{"compound": "zinc-blende indium(III) antimonide (110) surface", "system": "9.2 Å slab", "method": "DFT-LDA", "ionization energy [eV]": 4.67, "lab value": "ionisation energy 4.77 eV (single crystal, (110) face, 300 K, p-type, 5e14 cm-3, photoelectric emission)"}
{"compound": "Na4SnS4", "space_group": "P-421c", "system": "(001) surface, 13.9 Å film", "method": "DFT (PBE)", "ionization energy [eV]": 5.64}
{"compound": "MgCdTe2", "space_group": "R3m", "system": "(11-20) surface, 11.6 Å film", "method": "PBE+D3", "ionization energy [eV]": 5.53}
{"compound": "InGaSeTe", "space_group": "R3m, rhombohedral", "system": "sheet, number of layers: 1", "method": "DFT-LDA", "remark": "doubtful", "ionization energy [eV]": 5.11}
{"compound": "Hf₂ZrS₆", "system": "sheet", "method": "DFT (PBE)", "ionization energy [eV]": 6.43}
{"compound": "Sn₂Pt₂S₇Se", "space_group": "Cm, monoclinic", "system": "sheet, number of layers: 1", "method": "LAK", "remark": "doubtful", "ionization energy [eV]": 6.77}
{"compound": "aluminum nitride (110) surface", "space_group": "F-43m, cubic", "system": "9.3 Å slab", "method": "HSE06@PBE", "ionization energy [eV]": 6.64, "lab value": "AlN (P63mc): ionisation energy 9.5 eV (air-exposed epitaxial film, unchanged after sputter and anneal, synchrotron ARUPS)"}
{"compound": "Ga₂AlAs₃ (010) surface", "space_group": "Imm2, orthorhombic", "system": "18.1 Å slab", "method": "PBE+D3", "ionization energy [eV]": 5.05}
{"compound": "Cd₂ZnTe₃ (010) surface", "space_group": "Imm2, orthorhombic", "system": "6.7 Å slab", "method": "DFT (PBEsol)", "ionization energy [eV]": 5.12}
{"compound": "ZrSnN₂Cl₂", "system": "sheet", "method": "DFT (PBE)", "ionization energy [eV]": 7.24}
{"compound": "zirconium(IV) sulfide", "system": "neutral S-on-Zr antisite in a sheet, 36-atom host supercell", "method": "DFT (PBE)", "remark": "doubtful", "ionization energy [eV]": 6.34}
{"compound": "Ge₂SSe", "space_group": "P2₁/m, monoclinic", "system": "sheet, number of layers: 1", "method": "rev-vdW-DF2", "ionization energy [eV]": 4.80, "lab value": "Ge2SSe (alloy, Pnma): ionisation energy 5.6 eV (XPS)"}